monazite-type LaCrO4 / r2SCAN+U / incompressibility 106 GPa
CuAlSi2P4 in #82 / DFT-r2SCAN / incompressibility 103 GPa
MnTiVO4 (manganese titanium vanadium oxide) in #91 / r2SCAN+U / heat of formation -2.67 eV/atom
YSF in P-6m2 / DFT-r2SCAN / cell volume per atom 16.9 Å³/atom; vs observed: YSF (P63/mmc): volume 19.75 Å³/atom (diffraction)
Sr2LaGeN in #62, temperature: 300, bands: hse06, doping: 20 / Boltzmann transport at a constant relaxation time (r2SCAN's bands fitted to HSE06's, with spin-orbit coupling) / thermopower at 300 K for electron doping of 10²⁰ cm⁻³ within the constant scattering time approximation -142 μV K⁻¹ / conductivity effective mass at an electron concentration of 10²⁰ cm⁻³ and 300 K 0.67 m0 / complexity factor (n-type, 10²⁰ carriers/cm³, 300 K) 2.5 / doping-optimized n-type power factor at 300 K for a 10 fs scattering time 8.6 μW/(cm K²) / n-type PF_max (best axis, 300 K, τ = 10 fs) 12.5 μW/(cm K²) / n-type power factor anisotropy at 300 K (best-axis peak over worst-axis value at the same doping) 4.2
Pd-Pt-Al compound PdPtAl4 in #123 / DFT-r2SCAN / incompressibility 130 GPa
marcasite-type RuTe2 in #58 / DFT-r2SCAN / shear modulus 76 GPa / modulus of elasticity 186 GPa
RhSbAs (11-1) surface in #14 / DFT-r2SCAN / surface energy per unit area 1.28 J m-2
BiMnO3 in R3 / r2SCAN+U / cell volume per atom 12.4 Å³/atom
MgZn3S4 in P-43m / DFT-r2SCAN / computed E_gap 2.94 eV; vs observed: Zn0.75Mg0.25S (alloy, P63mc): band gap 3.95 eV (film, 300 K, optical transmission)
As2Se3 in #12 / r2SCAN+rVV10 / heat of formation -0.12 eV/atom; vs observed: As2Se3 (phase not stated): formation enthalpy -102.51 kJ/mol (single crystal, 298.15 K)
ZnCoS2 in I-42d / DFT-HSE06 / computed direct band gap 3.31 eV